DFT (PBE) run on α-silicon nitride (#159), +1.2% equibiaxial strain in (0001) finished: average volume per atom = 10.9 Å3/atom [experimental value: unstrained Si3N4 (P31c): volume = 10.49 Å³/atom (diffraction)]
GFN1-xTB (tight binding) run on Ga5PAs4 (#8) finished: average volume per atom = 23.7 Å3/atom
SevenNet-l3i5 (machine-learned potential) run on In2GeSiO7 (#8), -2% equibiaxial strain in (010) finished: average volume per atom = 12.7 Å3/atom
DFT (r2SCAN) run on In6PAs5 (Cm), -1.5% biaxial strain in the (100) plane finished: average volume per atom = 27.6 Å3/atom
DFT-LDA run on K3HI2 (#123) finished: average volume per atom = 38.3 Å3/atom
DFT (PBEsol) run on Hf5CN4 (#166) finished: average volume per atom = 11.5 Å3/atom
DFT-LDA run on Cd3In2SiO8 (#8) finished: average volume per atom = 12.7 Å3/atom
DFT (r2SCAN) run on Cs2FBr (R-3m) finished: average volume per atom = 36.3 Å3/atom
DFT (PBE) run on LiCo4Ge6 (#121) finished: average volume per atom = 14.9 Å3/atom
DFT-LDA run on Na2MgSe2 (#72), -1.2% [001] uniaxial strain finished: average volume per atom = 23.9 Å3/atom
MEAM (force field) run on MnFe3 (#65) finished: average volume per atom = 11.9 Å3/atom
PET-OMat-S (machine-learned potential) run on Bi2Mn2O3Se2 (I4/mmm) (remark: not the ground state) finished: average volume per atom = 17.9 Å3/atom